DFT (PBEsol) predicts that Li2Al [Cmcm] has a crystal density of 1.381 g/cm³, a mean NN distance of 2.704 Å, a cell length a of 2.704 Å, a b of 15.51 Å, a unit cell dimension c of 4.685 Å and an avg. NN distance at the Li site (12 neighbors) of 2.859 Å.

v2-sregTM predicts that ZrTe [P-6m2] (+3% uniaxial strain along [1-100], other dimensions held) has an average v$_F$ of 2.526 10⁵ m/s.

SevenNet-l3i5 (machine-learned potential) predicts that HfFeHg4 [F-43m] has an atomic volume of 22 Å³/atom.

rev-vdW-DF2 predicts that WRh3 [Pm-3m] has an atomic volume of 14 Å³/atom. Measurements on WRh3 (P63/mmc) find a volume of 14.00 Å³/atom (diffraction).

r2SCAN meta-GGA gives MnPb4 [Fmmm] (+2% biaxial strain in the (001) plane, other dimensions held) (remark: not the ground state) a mean NN distance of 2.962 Å, a shortest Pb–neighbor distance in the first coordination shell of 2.962 Å and a longest center-to-vertex distance in the Pb coordination polyhedron of 3.431 Å.

GAM gives WMo$_3$S$_2$Se$_4$Te$_2$ [P3m1, #156] (remark: doubtful: it includes the strain energy of another functional's geometry) an E$_f$ of -0.1 eV per atom.

DFT (PBEsol) gives TaCu$_2$ [Fd-3m, #227] a density of electronic states g(E) within roughly 0.2 eV on either side of the Fermi level of 1.726 states/eV per atom, a G$_{VRH}$ of 58.86 GPa, a Hill Young's modulus E$_H$ of 160.5 GPa, an elastic tensor component C$_{11}$ of 273.9 GPa, an elastic tensor component C$_{12}$ of 156.8 GPa and an elastic tensor component C$_{44}$ of 59.06 GPa.

r2SCAN meta-GGA predicts that Ba$_4$Mg$_4$AlGa$_3$ [I4mm, #107] (uniaxially strained by -0.75% along [110]) has a cell length a of 6.820 Å, a unit cell dimension c of 15.91 Å, a crystal density of 3.962 g/cm³, a mean NN distance of 3.100 Å, a shortest Mg–neighbor distance in the first coordination shell of 2.852 Å and a longest center-to-vertex distance in the Mg coordination polyhedron of 2.911 Å.

r2SCAN+rVV10 gives Sc$_2$Pd$_2$Ge$_3$ [Cmcm, #63] (cell parameters taken from Sc$_2$Ni$_2$Ge$_3$) a computed VBM–CBM gap of 0.0 eV.

rev-vdW-DF2 predicts that SnPtS$_4$ [C2/m, #12] has a computed VBM–CBM gap of 1.0 eV.

SevenNet-0 (machine-learned potential) gives BaCu$_2$AlS$_4$ [I-42m, #121] a lowest ω$_{opt}$(Γ) (< 0 if imaginary) of 58.11 cm-1.

PET-OMat-S (machine-learned potential) predicts that LaGdNi$_4$Ga$_2$ [P-6m2, #187] has a G$_{VRH}$ of 33.58 GPa, a Hill Young's modulus E$_H$ of 88.39 GPa, an elastic tensor component C$_{11}$ of 170.9 GPa, an elastic tensor component C$_{12}$ of 77.04 GPa, an elastic tensor component C$_{13}$ of 45.93 GPa and an elastic tensor component C$_{33}$ of 91.13 GPa.

SCAN predicts that AuLi$_2$ [Immm, #71] (remark: doubtful: it includes the strain energy of another functional's geometry) has an E$_f$ of -0.6 eV per atom.

r2SCAN+rVV10 gives Bi2Te3-type indium(III) telluride [R-3m, #166] an atomic volume of 31 Å³/atom. Measurements on In2Te3 (F-43m) find a volume of 35.18 Å³/atom (diffraction).

DFT (PBEsol) gives RbKMoCl4Br2 [C2] (-2.4% uniaxial strain along [001]) an atomic volume of 28 Å³/atom.

rVV10 gives Xe [Im-3m] a median optical transition energy E$_{med}$ of 9.473 eV.